First-principles data

| compound | symmetry | system | functional | remark | result | experiment |
|---|---|---|---|---|---|---|
| tetragonal HfFe₂AlSb | P4mm | - | PBE | - | net magnetic moment μ 0.00 Bohr magnetons per atom | - |
| Fe2Co3Ni | Cm | +1.5% biaxial strain in the (100) plane | EAM (force field) | - | total energy per atom referenced to zero strain 3.568 meV/atom; mean in-plane stress σ∥ (positive = tensile) 3.334 GPa | - |
| orthorhombic ordered Sn₀.₅Si₀.₅O₂ | Pnc2 | - | PBEsol | - | frequency of the lowest Γ-point optical mode (negative values denote imaginary frequencies) 161.7 1/cm; ε∞ (isotropic average) 4.173; n∞ (orientational average) 2.043 | - |
| orthorhombic SrAl₂TiO₆ | Imm2 | - | MACE-MPA-0 (machine-learned potential) | without LO-TO splitting | maximum zone-center phonon frequency (no LO-TO splitting) 796 1/cm | - |
| AlIn3P4 | P-43m | - | LDA | - | cell length a 5.729 Å; theoretical density 4.374 g/cm^3; average nearest-neighbor distance ⟨dNN⟩ 2.429 Å | - |
| wurtzite AlSb | - | biaxially strained by +0.8% in the (0001) plane | HSE06@PBE | - | theoretical minimum direct band gap 1.468 eV | unstrained AlSb (zincblende, F-43m): smallest direct gap = 2.32 eV (77 K, optical) |
| CoNiSi4 | I41/amd | - | PBEsol | - | heat of formation -0.56 eV atom⁻¹ | - |
| trigonal Ge₂Sc₂Te₅ | P3̄m1 | - | PBE | doubtful: it includes the strain energy of another functional's geometry | heat of formation -0.67 eV atom⁻¹ | - |
| monoclinic ordered Si₀.₅Ge₀.₅ | Cm | uniaxial strain ∥ [100]: +3% | LDA | - | total energy per atom referenced to zero strain 7.989 meV/atom; uniaxial stress σ (positive in tension) 4.112 GPa | - |
| cubic ScPb₂TaO₆ | - | - | PBEsol | - | electron effective mass 0.27 m_0 | - |
| trigonal Pb₂Si₄CGe₅ | P3m1 | - | LDA | - | D(E) averaged from about 0.4 eV below to about 0.4 eV above EF 0.337 states/eV per atom | - |
| Mg2CdZnTe4 | P3m1 | - | r2SCAN | - | hole effective mass mh* harmonically averaged over directions 0.378 m_0 | - |
| 19H-SiC | P3m1 | -2.4% biaxial strain in the (0001) plane | CHGNet 0.3.0+D3(BJ) (machine-learned potential) | - | volume per atom 10.0 Å^3/atom | unstrained SiC (P3m1): volume = 10.34 Å³/atom (diffraction) |
| cubic Sn₇C | P4̄3m | biaxially strained by -3% in the (001) plane | PBE | without LO-TO splitting | maximum zone-center phonon frequency (no LO-TO splitting) 426 1/cm | - |
| c-TiS₂ | - | under 8 GPa | PBE | - | frequency of the lowest Γ-point optical mode (negative values denote imaginary frequencies) 117.2 1/cm | - |
| PtCoNi2B2 | Fmm2 | - | MS2 | doubtful: it includes the strain energy of another functional's geometry | heat of formation -0.14 eV atom⁻¹ | - |
| cubic NbCo₂ | Fd3̄m | with the lattice vectors of MoCo₂ | PBEsol | - | average nearest-neighbor distance ⟨dNN⟩ 2.443 Å; average nearest-neighbor distance at the 16-coordinate Nb site 2.739 Å | - |
| orthorhombic RuAs₂ | Pnnm | with the lattice vectors of RuP₂ | PBE | doubtful: the gap is so narrow that the bands may be inverted | hole effective mass mh* harmonically averaged over directions 0.252 m_0 | - |
| tetragonal YNbO₄ | P4̄m2 | - | LDA | - | theoretical band gap 1.62 eV | YNbO4 (monoclinic fergusonite, C2/c): band gap = 4.55 eV (powder, UV-vis diffuse reflectance) |
| monoclinic PdAuSn₆Bi₂ | C2 | with the lattice vectors of NiAuSn₆Bi₂ | r2SCAN+rVV10 | - | D(E) averaged from about 0.2 eV below to about 0.2 eV above EF 0.393 states/eV per atom | - |
| Sn5STe4 | I4/mmm | at 1.5 GPa | PBE | - | cell length a 4.420 Å; c-axis lattice parameter 31.11 Å; theoretical density 6.208 g/cm^3; average nearest-neighbor distance ⟨dNN⟩ 3.041 Å | - |
| trigonal In₂GaAl₃N₆ | P3m1 | under 10 GPa | PBEsol | - | hole effective mass mh* harmonically averaged over directions 0.683 m_0 | - |
| monoclinic ZrNbC | P2/m | with the lattice vectors of TaNbC | LDA | - | average nearest-neighbor distance ⟨dNN⟩ 2.160 Å; average nearest-neighbor distance at the 3-coordinate Zr site 2.220 Å | - |
| trigonal La₅AlO₉ | P3m1 | - | AM05 | - | electron effective mass 0.91 m_0 | - |